Simulation summary

Task: estimate the PBE result for Nb2Pd3S8 in Pbam, no. 55 (-0.75% (001) biaxial strain).
Answer: total energy per atom referenced to zero strain 0.336 meV atom⁻¹ and mean biaxial stress (tension positive) -0.369 GPa

Q: What does r2SCAN give for InN5Sc4 in R-3m, no. 166?
A: The hole eff. mass (directional harmonic avg.) is 0.404 mₑ.

Q: What does PBEsol give for Mn2GaAl in Pmmm?
A: The calculated bandgap energy is 0.00 eV.

Q: What does LDA give for SSe3W2 in P-6m2, no. 187 (under uniaxial strain of -1% in the [11-20] direction)?
A: The total energy per atom referenced to zero strain is 1.242 meV atom⁻¹ and the uniaxial stress σ (positive in tension) is -2.202 GPa.

Q: What does PBE give for CoSiTi in P-62m, no. 189 (-3.6% (11-20) biaxial strain)?
A: The a is 5.912 Å, the unit-cell parameter c is 3.579 Å, the volumetric mass density is 6.006 g/cm3, the mean nearest-neighbor separation is 2.365 Å, the d_min(Ti–first shell) is 2.502 Å and the longest Ti–neighbour distance in the first coordination sphere is 3.191 Å.

Q: What does PBEsol give for Li2O6SbTa in R3, no. 146?
A: The volume per atom is 10.4 Å3/atom.

Q: What does LDA give for GeSi2O6 in C2?
A: The CBM effective mass is 0.59 mₑ.

Q: What does PET-OMat-S (machine-learned potential) give for Li2TaAsO6 in R3 (-1.2% biaxial strain in the (0001) plane)?
A: The volume per atom is 9.7 Å3/atom.

Task: estimate the PBE result for N2NaTa in R-3m, no. 166 (same cell size and shape as CuTaN2).
Answer: hole eff. mass (directional harmonic avg.) 0.876 mₑ

Q: What does PBEsol give for O3PbRu in Pm-3m, no. 221 (remark: doubtful)?
A: The volume per atom is 12.1 Å3/atom.

Task: estimate the HSE06 result for an atomically thin sheet of SeTeW (under an in-plane biaxial strain of -0.5%) (remark: doubtful).
Answer: conduction band minimum below the vacuum level 3.69 eV

Q: What does r2SCAN give for Al5Mo in P6_322, no. 182 (under uniaxial strain of +1% in the [0001] direction)?
A: The avg. transverse strain ε_T is -0.184 %.

Task: estimate the LDA result for α-GeSe (under uniaxial strain of -0.75% in the [001] direction) (remark: doubtful: it relaxed to a cell whose proportions differ from the given one's by over 8%).
Answer: total energy per atom referenced to zero strain 0.106 meV atom⁻¹ and uniaxial stress σ (positive in tension) -0.174 GPa

Q: What does PBEsol give for PdSi2Zr in Pmn2_1, no. 31 (under uniaxial strain of +2% in the [001] direction)?
A: The volume per atom is 15.5 Å3/atom.

When Al2Ge2Y (P-3m1) is measured, the volume is 20.52 Å³/atom (diffraction).
Task: estimate the revTPSS result for Al2Ge2Y in P-3m1, no. 164.
Answer: volume per atom 20.5 Å3/atom

Task: estimate the PET-OMAD-S (machine-learned potential) result for AuNaO in Pnma, no. 62 (P = 8 GPa).
Answer: volume per atom 13.0 Å3/atom